AlN by r2SCAN, for one domain at 0 K -> magnitude of the longitudinal piezoelectric coefficient d_33 along c 5.0 pC/N
Ta5C4S2 in R-3m by r2SCAN+D4 -> enthalpy of formation -0.8 eV/atom
TlBaTiNbO6 in R3m by HSE06 hybrid DFT -> theoretical bandgap energy 2.3 eV
BiSbAsTe3SI in R3m by r2SCAN+rVV10 -> magnetization M 0.0 μB/atom
Cu6TaNbTe8 in F-43m by r2SCAN meta-GGA -> enthalpy of formation -0.3 eV/atom
MgGa2GeP4 in I-42m, (211) surface by r2SCAN meta-GGA -> surface formation energy 0.9 J/m²
Cs2BiSb in P2_12_12_1 by r2SCAN meta-GGA -> modulus of rigidity (G) 4 GPa, tensile modulus 10 GPa
theta-CuGa2 by r2SCAN+rVV10 -> cell volume per atom 15 Å^3/atom [measured: volume = 15.59 Å³/atom (diffraction)]
Ti2TaSb in Ama2 by r2SCAN+rVV10 -> highest magnetic moment on any atom 0.65 μB, magnetization 0.27 T, absolute value of the spin polarization at E_F 33 %, E(lowest non-FM order) − E(FM) 5 meV per magnetic atom
BaNi4O8 in R-3m by r2SCAN+U -> highest magnetic moment on any atom 1.67 μB, magnetization 0.00 T, E(lowest non-FM order) − E(FM) -2 meV per magnetic atom
Th4N4S3 in Amm2 by r2SCAN meta-GGA -> enthalpy of formation -2.1 eV/atom
K2AlOHF5 in P2 by r2SCAN meta-GGA -> magnetization M 0.0 μB/atom
SiSe in Cmcm by HSE06 with spin-orbit coupling -> theoretical bandgap energy 0.0 eV
SrPo in Fm-3m by r2SCAN+rVV10 -> magnetization M 0.0 μB/atom
ordered Mg0.5Cd0.5Sb2 in P2_1 by r2SCAN meta-GGA -> r2SCAN ω_ln for hole doping of 0.1 per atom 5.1 meV
SmScO3 in Pnma by Boltzmann equation in r2SCAN -> relative coherence contribution to the lattice thermal conductivity at 300 K (BTE, r2SCAN) 10.00 %, lattice thermal conductivity anisotropy ratio κ_max/κ_min at 300 K (BTE, r2SCAN) 1.19, lattice thermal conductivity along the least conductive direction at 300 K (BTE, r2SCAN) 4.15 W m-1 K-1, mean relative phonon linewidth at 300 K (BTE, r2SCAN) 2.60 %, isotropic average of the lattice thermal conductivity at 300 K at the r2SCAN level 4.52 W m-1 K-1
ordered Hf0.5Ti0.5O2 in Cmmm by HSE06 hybrid DFT -> theoretical bandgap energy 3.8 eV [measured: Hf0.5Ti0.5O2 (orthorhombic, Pbcn): optical gap = 3.42 eV (film, annealed, indirect allowed transition, XPS Hf:Ti 0.38:0.62, optical absorption)]
Mn7Ti2O18 in C2/m by r2SCAN+U -> theoretical bandgap energy 1.3 eV
CaMn2Nb3O9 in P3c1 by r2SCAN meta-GGA -> modulus of rigidity (G) 62 GPa, tensile modulus 167 GPa
LuMgZn2 in Fm-3m by r2SCAN meta-GGA -> ρ 7.35 g/cm3, energy relative to competing phases -15 meV atom⁻¹, cohesion energy 2.56 eV/atom, D(E_F) 0.32 per eV per atom
PtAu4(01-15) in R-3m by r2SCAN meta-GGA -> surface formation energy 1.0 J/m²
Rb2WO2F4 in P21/m by r2SCAN meta-GGA -> magnetization M 0.0 μB/atom
TiV11Ga3Si in Cm, (20-1) surface by DFT (PBEsol) -> surface formation energy 2.5 J/m²
NH4AlGeO4 in Cc by r2SCAN meta-GGA -> ρ 2.74 g/cm3, energy relative to competing phases 0 meV atom⁻¹, cohesion energy 4.52 eV/atom
Ca3NiN in Cmcm by r2SCAN, from the Fermi surface -> mean intraband plasma frequency 3.26 eV
BaNb3S6 in P-62m by r2SCAN meta-GGA -> theoretical bandgap energy 0.0 eV
SrAlSi5 in Pnma by r2SCAN meta-GGA -> cell volume per atom 20 Å^3/atom
LiMgSn in F-43m by r2SCAN, for the best-conducting or the mean polarisation -> lowest plasmon energy (best-conducting or mean polarization) 1.99 eV
Cd2Ge2As3P in C2 by HSE06 hybrid DFT -> theoretical smallest valence-to-conduction band separation at the same k-point 0.82 eV
LiMgTi2TaC2O3(0001) in P6_3mc by r2SCAN meta-GGA -> surface formation energy 1.0 J/m²
Mn3TiO8 in P-1 by PBEsol+U -> ε(0) 28
ordered In0.25Ga0.75N in I-42m by HSE06 hybrid DFT -> theoretical bandgap energy 2.2 eV [measured: In0.25Ga0.75N (alloy, P63mc): band gap = 2.55 eV (film, 105 nm, 295 K, optical transmission)]